Calculated properties

- orthorhombic barium metatitanate (Amm2): hybrid DFT (HSE06) calculated widest gap near the Fermi level 3.882 eV, calculated gap between filled and empty levels 3.882 eV; vs experiment: BaTiO3 (P4mm): band gap = 3.2 eV (undoped)
- rhombohedral Cd2Mg2SeTe3 (R3m), bismuth replacing tellurium (Bi_Te) (site 1 of 3), 1/12 substitution: DFT-PBEsol (remark: doubtful: the moment doesn't fit the electron count, so bands are partly filled on this k-mesh) calculated widest gap near the Fermi level 0.423 eV, calculated gap between filled and empty levels 0.000 eV
- thortveitite (scandium pyrosilicate) (C2/m): DFT (LDA) calculated widest gap near the Fermi level 4.262 eV, calculated gap between filled and empty levels 4.262 eV
- monoclinic ZnCu2SiS2Se2 (C2): r²SCANh calculated widest gap near the Fermi level 1.965 eV, calculated gap between filled and empty levels 1.965 eV
- monoclinic sodium bismuth zirconium oxide (NaBiZr2O6) (C2/m), neutral vacancy on the zirconium sublattice (V_Zr), 30 atoms/cell: AM05 (remark: doubtful) calculated widest gap near the Fermi level 1.635 eV
- rhombohedral yttrium molybdenum oxide (Y6MoO12) (R-3), hafnium replacing yttrium (Hf_Y), 1/12 substitution: DFT (r2SCAN) (remark: doubtful) calculated widest gap near the Fermi level 1.998 eV
- monoclinic gadolinium orthoniobate (C2/c), phosphorus replacing oxygen (P_O) (3-fold site), 1/16 substitution: r²SCAN50 (remark: doubtful) calculated widest gap near the Fermi level 4.194 eV; vs experiment: undoped GdNbO4 (monoclinic fergusonite, C2/c): band gap = 4.93 eV (powder, UV-vis diffuse reflectance)
- trigonal magnesium cadmium zinc sulfide (Mg2CdZnS4) (P3m1): DFT (r2SCAN) calculated widest gap near the Fermi level 2.295 eV, calculated gap between filled and empty levels 2.295 eV
- tetragonal Li2ClBr (I-42d), tellurium replacing chlorine (Te_Cl), 1/8 substitution: hybrid DFT (HSE06) calculated widest gap near the Fermi level 3.609 eV, calculated gap between filled and empty levels 0.000 eV, net spin moment of the cell 1 μB, largest spin moment on one atom 0.583 μB
- orthorhombic cadmium zinc sulfide (Cd7ZnS8) (Imm2): hybrid DFT (HSE06) calculated widest gap near the Fermi level 1.215 eV, calculated gap between filled and empty levels 1.215 eV
- tetragonal cadmium diarsenide (I4122), iron replacing arsenic (Fe_As), 1/16 substitution: DSH calculated widest gap near the Fermi level 0.671 eV, calculated gap between filled and empty levels 0.671 eV, net spin moment of the cell 3 μB, largest spin moment on one atom 3.446 μB; vs experiment: undoped CdAs2 (I4122): band gap = 1.0 eV (298 K)
- Ruddlesden-Popper Sr2TiO4 (I4/mmm), Ta substituting for Ti, 1 in 9: hybrid DFT (HSE06) calculated widest gap near the Fermi level 3.350 eV, calculated gap between filled and empty levels 0.000 eV; vs experiment: undoped Sr2TiO4 (I4/mmm): band gap = 3.52 eV (powder, 295 K, diffuse reflectance)
- HP2-silicon(IV) sulfide, copper replacing silicon (Cu_Si) (site 2 of 3), 1/12 substitution: HISS calculated widest gap near the Fermi level 2.538 eV, calculated gap between filled and empty levels 0.651 eV
- Sc4In3AlN8 (Pm): B3PW91 calculated widest gap near the Fermi level 2.636 eV, calculated gap between filled and empty levels 2.636 eV
- SrUO4 (R-3m): DFT (r2SCAN) calculated widest gap near the Fermi level 2.302 eV, calculated gap between filled and empty levels 2.302 eV
- palmierite-type Nb2Ba3O8, tantalum replacing niobium (Ta_Nb), 1/4 substitution: hybrid DFT (HSE06) calculated widest gap near the Fermi level 6.140 eV, calculated gap between filled and empty levels 6.140 eV